Simulation summary

We ran DFT (r2SCAN) on hauerite (manganese disulphide) and found that its volume is 18.5 Å³/atom. Experimentally, it has a volume of 18.76 Å³/atom (diffraction). We ran DFT (r2SCAN) on Ti5MoN6 [P63/mmc] and found that its energy of formation is -1.65 eV/atom.